formula	space group	system	theory	remark	result	measured
gallium(II) telluride	P63/mmc, hexagonal	constrained to the GaSe lattice	PBE+D3(BJ)	-	density of states N(E) averaged over approximately EF ± 0.2 eV 0.056 states/eV per atom	-
fluorite hafnia	-	-	PET-OMAD-S (machine-learned potential)	-	B0 272 GPa	HfO2 (PbCl2 type, Pnma): bulk modulus 340 GPa
lanthanum yttrium oxide	P3m1, trigonal	biaxially strained by +2.4% in the (0001) plane, cell otherwise fixed	PW91	-	computed minimum direct energy gap 4.255 eV	-
cubic cesium germanium trichloride	Pm-3m, cubic	-	AM05	-	computed bandgap energy 0.82 eV	-
CdPbSn	Fmmm, orthorhombic	-	PBEsol	-	mean atomic volume 26.3 Å^3/atom	-
Sc2InAlN4	Cmmm, orthorhombic	uniaxial strain ε = +1% along [100]	PBE	doubtful	CBM effective mass 0.27 mₑ	-
Ti2RuIrO8	Cmm2, orthorhombic	-	SevenNet-0 (machine-learned potential)	-	VRH shear modulus G 64.98 GPa; Hill Young's modulus EH 177.6 GPa	-
PbZnNCl	P3m1, trigonal	-	rev-vdW-DF2	-	harmonic mean of the directional hole effective masses 1.153 mₑ	-
ordered Si0.5Ge0.5	P3m1, trigonal	applied [1-100]–[0001] shear of +1.5%	Tersoff (force field)	-	strain energy 0.766 meV per atom; shear stress τ 0.769 GPa	-
ordered Ta1.5Nb0.5O5	Pm, monoclinic	pressure: 5 GPa	PBEsol	-	length of lattice vector a 3.854 Å; lattice parameter b 3.805 Å; lattice constant c 12.88 Å; density 6.997 g/cc; average distance from each atom to its closest neighbor 1.891 Å; shortest center-to-vertex distance in the O coordination polyhedron 1.802 Å	-
lead(II) sulfide	Fm-3m, cubic	constrained to the PbSe lattice	PBEsol	-	computed bandgap energy 0.53 eV	unstrained PbS (cubic, Fm-3m): band gap 0.41 eV (298 K)
ordered Mg0.25Zn0.75O	I-42m, tetragonal	biaxial ε∥ = -3%, (100) plane	HSE06@PBE	-	computed bandgap energy 2.99 eV	Mg0.25Zn0.75O (alloy, P63mc): band gap 3.83 eV (film, optical absorption)